DFT results

Ge2OF5 (No. 12) was studied in GGA-PBEsol, where its volume equals 11 Å³ per atom.
ScBiAl2O6 (No. 146) was studied in GGA-PBE, where its volume equals 11 Å³ per atom.
Within PBE+D3(BJ), Ca2SrSnF8 (No. 99) is found to have a volume of 15 Å³ per atom.
L12 TiPt3 (Pm-3m) was studied in MEAM (force field), where its volume equals 15 Å³ per atom. When it is measured, the volume is 14.80 Å³/atom (diffraction).
SrFeO2 (No. 123) (+1.6% isotropic strain within the (001) plane) was studied in WC, where its volume equals 13 Å³ per atom. In the lab, unstrained SrFeO2 (P4/mmm) shows a volume of 13.84 Å³/atom (diffraction).
CaSnCuO3 (No. 99) was studied in rev-vdW-DF2, where its volume equals 15 Å³ per atom.
In2Al2NAs3 (No. 6) (-1.2% strain applied along the [100] axis) was studied in DFT-LDA, where its volume equals 21 Å³ per atom.
ScAl3N4 (No. 215) was studied in GGA-PBEsol, where its volume equals 11 Å³ per atom.
CoAg2Al3 (No. 156) (-2% strain applied along the [1-100] axis) was studied in EAM (force field) (remark: doubtful: it relaxed to a cell whose proportions differ from the given one's by over 8%), where its volume equals 16 Å³ per atom.
Within GGA-PBEsol, ZrMo3N4 (No. 164) (pressurized to 9 GPa) is found to have a volume of 10 Å³ per atom.
Within AM05, SnGe (No. 3) is found to have a volume of 23 Å³ per atom.
W3MoB8 (P3m1) (+1.6% uniaxial strain along [0001]) was studied in GGA-PBE, where its volume equals 9 Å³ per atom.
Within GGA-PBE, PtNi3 (No. 10) (pressurized to 4 GPa) is found to have a volume of 12 Å³ per atom.
HfPtS4 (No. 10) (-2% isotropic strain within the (100) plane) was studied in PET-MAD-S 1.6+D3(BJ) (machine-learned potential), where its volume equals 20 Å³ per atom.
Ag6AsPO8 (No. 195) was studied in MACE-MPA-0 (machine-learned potential), where its volume equals 15 Å³ per atom.
rock-salt rubidium bromide (No. 225) (+2% isotropic strain within the (001) plane) was studied in PBE+D3(BJ), where its volume equals 43 Å³ per atom. In the lab, unstrained RbBr (Fm-3m) shows a volume of 40.65 Å³/atom (diffraction).
Within MEAM (force field), MnFe3 (No. 12) is found to have a volume of 12 Å³ per atom.
Pd4GeSi (No. 187) (pressurized to 6 GPa) was studied in PET-MAD-S 1.6 (machine-learned potential), where its volume equals 14 Å³ per atom.
TaWAl10 (No. 149) was studied in GGA-PBEsol, where its volume equals 16 Å³ per atom.
Sc2InN3 (No. 12) was studied in PET-OMat-S (machine-learned potential), where its volume equals 12 Å³ per atom.
Within GGA-PBE, Ca2SmFe6Zn9 (No. 191) is found to have a volume of 17 Å³ per atom.
ZrHf5N6 (No. 12) was studied in r2SCAN+rVV10, where its volume equals 12 Å³ per atom.
Within GGA-PBE, Fe2Ni (I4/mmm) is found to have a volume of 11 Å³ per atom.
Al4P3As (No. 160) (-2% strain applied along the [1-100] axis) was studied in GGA-PBE, where its volume equals 21 Å³ per atom.